Benchmark for CH3O7PrS (P43)

Volume: calculated: r2SCAN+rVV10 10.67 Å³/atom | experiment: 11.02 Å³/atom (296 K, diffraction); 11.02 Å³/atom (296 K, diffraction)